First-principles data

Within LDA, TiCo₆Ge₃Si₃ (P6̄m2, No. 187) (at 6 gigapascals) is found to have a density of states within about 0.4 eV of the Fermi level of 0.720 states/eV per atom and a largest spin moment on one atom of 0.000 μB.
barium strontium titanium oxide (BaSr₂Ti₃O₉) (P4/mmm, No. 123) was studied in r2SCAN+rVV10, where its mean electron effective mass equals 0.60 electron masses.
ordered Sn₀.₅Si₀.₅O₂ (Cmmm, No. 65) (biaxial ε_∥ = -2%, (001) plane) was studied in PBEsol+D3(BJ), where its hole mass (harmonic mean over directions) equals 1.313 m_e.
Measurements on La3In (Pm-3m) find a volume of 32.88 Å³/atom (diffraction). Within MACE-MPA-0 (machine-learned potential), L12 La3In (Pm-3m) is found to have a volume of 33 Å³ per atom.
Within r2SCAN0, lead titanium tin oxide (Pb₂TiSnO₆) (Pmm2, No. 25) (biaxial ε_∥ = +1.5%, (010) plane) is found to have a calculated band gap of 4.0 eV.
Within LAK, titanium iridium oxide (TiIr₃O₈) (C2/m, No. 12) (at 2.5 gigapascals) is found to have a density of states within about 0.4 eV of the Fermi level of 0.398 states/eV per atom.
calcium copper germanide (Ca₂CuGe) (Amm2, No. 38) was studied in PET-OMat-S (machine-learned potential), where its lowest optical phonon at the zone centre (negative if imaginary) equals 94.44 cm⁻¹.
sodium iron manganese oxide (NaFeMnO₄) (Imma, No. 74) (+0.75% [001] uniaxial strain) was studied in PET-OMat-S (machine-learned potential), where its energy relative to the unstrained cell equals 0.157 meV/atom and its uniaxial stress, positive in tension equals 0.610 GPa.
Within revTPSS, calcium zinc oxide (CaZn₃O₄) (R3m, No. 160) (remark: doubtful: it includes the strain energy of another functional's geometry) is found to have a formation energy of -1.6 eV per atom.
tantalum tungsten molybdenum selenide (TaWMo₂Se₈) (Pmm2, No. 25) (biaxial ε_∥ = +2.4%, (010) plane) was studied in PBE+D3(BJ), where its volume equals 21 Å³ per atom.
Measurements on unstrained LaIr2 (Fd-3m) find a band gap of 0 eV (a metal, no gap). C15 LaIr₂ (-1.2% [110] uniaxial strain) was studied in LDA, where its calculated band gap equals 0.0 eV.
Within GGA-PBEsol, intermetallic TaRu₃ (Pm3̄m, No. 221) (remark: doubtful: it includes the strain energy of another functional's geometry) is found to have a formation energy of -0.2 eV per atom.